First-principles data

1. B11 TiCu, (1 0 0) surface plane, film 9.2 angstroms in thickness: WC (remark: doubtful: it includes the strain energy of another functional's geometry) γ_surf 2.27 J m-2
2. ordered In₀.₅Ga₀.₅Se (space group #160), Cd_{Ga} center, on 1 of 7 sublattice sites: PBE+D3(BJ) substitution energy E_sub 0.64 eV
3. GaAl₂As₃ (space group #44), neutral V_{As} center (next to 3 Al and 1 Ga), 30 atoms per supercell, pure elements as reference: GGA-PBEsol E_f 3.70 eV
4. MgZnSc2Al2O8 (space group Imm2): GGA-PBEsol formation energy referenced to the F4̄3m phases of MgZnAl₄O₈ and MgZnSc₄O₈ 48.16 meV per atom
5. LaCoSi (space group #129), (1 0 0) surface plane, film 8.1 angstroms in thickness: vdW-DF-C09 (remark: doubtful: it includes the strain energy of another functional's geometry) γ_surf 1.55 J m-2
6. ScTaGe₄ (space group #22): GGA-PBE E_f -0.35 eV/atom
7. ScMo₂Ga₄ (space group #139): MACE-MPA-0 (machine-learned potential) (remark: without LO-TO splitting) highest optical phonon frequency at Γ 262 cm⁻¹
8. SnSeS, (110) film, about 8 Å thick ({100} on the underlying cubic axes), with Te for the outermost S: HSE06@PBE electron affinity χ 4.81 eV
9. SrCuP (space group P63/mmc), (11-20) surface, 4.1 Å film: GGA-PBE electron affinity χ 2.46 eV
10. marcasite-type ruthenium diarsenide, neutral As_{Ru} center, 24 atoms/cell: SCAN computed energy gap between occupied and unoccupied states 0.000 eV
11. SnGeSb₂Se₂Te₃ (space group #8), (0 1 0) surface plane, film 11.8 angstroms in thickness: GGA-PBEsol computed band gap 0.57 eV
12. orthorhombic tungsten ditelluride, 2D form, layer count 1: r2SCAN+D3(BJ) vacuum work function 4.61 eV [measured: WTe2 (Pmn21): work function = 4.9 eV ((001) face, laser ARPES)]
13. WC-type vanadium nitride: MACE-MPA-0 (machine-learned potential) V/N 8.8 Å3/atom [measured: VN (Fm-3m): volume = 8.82 Å³/atom (293 K, diffraction)]
14. LuFeGaO4 (space group Cm): AM05 maximum spin magnetic moment on a single atom 3.273 μ_B
15. 4H-SiC (space group P63mc), (10-10) surface, 5.3 Å film, hydrogen-capped: RPBE+D3 (remark: doubtful: it includes the strain energy of another functional's geometry) γ (relative to bulk and molecular H₂) 0.193 J m-2
16. C15 HfNi₂ (space group #227): GGA-PBE N(E) within ~0.4 eV of EF 0.775 states/eV per atom